[optB86b-vdW] Zn3S2Te in P3m1: calculated energy gap = 0.17 eV
[HSE06@PBE] BaAl2HfO6 in R32, at 4.5 GPa: calculated energy gap = 5.02 eV
[PBE] Li2InFeSe4 in F222 (remark: doubtful): calculated energy gap = 0.00 eV
[HSE06] ScTaO4 in P2_1/c: calculated energy gap = 4.13 eV
[TPSS] WO3 in Cmcm: calculated energy gap = 1.49 eV [observed: WO3 (monoclinic): band gap = 2.6 eV (approximate value)]
[r2SCAN] InB2N3 in C2/m: calculated energy gap = 0.42 eV
[LDA] orthorhombic PtGe, +0.75% biaxial strain parallel to (001): calculated energy gap = 0.00 eV [observed: unstrained PtGe (Pnma): band gap = 0 eV (a metal, no gap)]
[PBEsol] ZnGeN2 in P2_1/c: calculated energy gap = 1.46 eV [observed: ZnGeN2 (Pna21): band gap = 3.2 eV (powder, diffuse reflectance at room temperature)]
[MS2] BiNbBr8 in C2/m: calculated energy gap = 0.39 eV
[WC] HfZrTiN3 in P3m1, -1.5% biaxial strain parallel to (0001): calculated energy gap = 0.00 eV
[GW (G0W0 from PBE)] ordered Sc0.5In0.5N in Pmn2_1, ε_[001] = +2.4%, uniaxial: calculated energy gap = 2.17 eV
[PBE] ordered In0.75Ga0.25P in Cm: calculated energy gap = 0.49 eV [observed: In0.75Ga0.25P (P63mc): band gap = 1.6 eV (nanostructure, 10 K, photoluminescence assigned to band-to-band emission)]